Simulation summary

| formula | space group | system | theory | VBM depth below vacuum [eV] | measured |
|---|---|---|---|---|---|
| rock-salt SrO | Fm-3m | (1 0 0) surface plane | r2SCAN+rVV10 | 3.8 | - |
| Na2LiP3O9·4H2O | P-1 | (0 0 1) surface plane | r2SCAN+rVV10 | 7.6 | - |
| KCdAs | P4/nmm | (0 0 1) surface plane | r2SCAN+rVV10 | 1.9 | - |
| Pd2S3 | Pmmn | (001) surface | r2SCAN+rVV10 | 5.1 | - |
| BaO3 | P-421m | (1 0 1) surface plane | DFT (r2SCAN) | 3.9 | - |
| ordered In0.75Al0.25N | Cm | (0 1 0) surface plane | DFT (r2SCAN) | 5.5 | - |
| HgCd2SeS2 | Cmc21 | (110) surface | r2SCAN+rVV10 | 6.1 | - |
| Ti2SnO6 | P-31m | (10-11) surface | r2SCAN+U+rVV10 | 7.6 | - |
| K2WSe4 | Pnma | (001) surface | r2SCAN+rVV10 | 4.9 | - |
| cubic MgZrF6 | - | (1 0 0) surface plane | DFT (r2SCAN) | 10.4 | - |
| zinc-blende ZnS | F-43m | (1 1 0) surface plane | r2SCAN+rVV10 | 6.3 | ionisation energy = 7.5 eV ((110) face, photoemission) |
| Ba3Bi2O6 | I4/mmm | (1 0 1) surface plane | DFT (r2SCAN) | 2.9 | - |
| YGa3N4 | Cm | (0 1 0) surface plane | DFT (r2SCAN) | 4.4 | - |
| Sr2SF2 | P-3m1 | (01-11) surface plane | DFT (r2SCAN) | 4.8 | - |
| RaSrNI | R-3m | (01-18) surface plane | r2SCAN+rVV10 | 3.1 | - |
| CsAsCl4 | Pbcm | (1 0 0) surface plane | DFT (r2SCAN) | 6.5 | - |
| TlCu3S2 | C2/m | (0 0 1) surface plane | DFT (r2SCAN) | 3.5 | - |
| Sr3CaS4 | Cmmm | (201) surface | r2SCAN+rVV10 | 4.8 | - |
| magnesite (MgCO3) | R-3c | (10-14) surface | DFT (r2SCAN) | 7.1 | - |
| BiAl(BO3)2 | R-3 | (10-14) surface plane | DFT (r2SCAN) | 6.7 | - |
| C11H15BF2 | P-1 | (0 1 1) surface plane | r2SCAN+rVV10 | 5.5 | - |
| Ga(SH)S | Pna21 | (2 1 0) surface plane | DFT (r2SCAN) | 6.4 | - |
| NaCl | P63/mmc | (0001) surface plane | DFT (r2SCAN) | 7.1 | NaCl (Fm-3m): ionisation energy = 8.54 eV (photoelectric threshold) |
| epsilon-In2S3 | - | (0001) surface plane | DFT (r2SCAN) | 6.9 | - |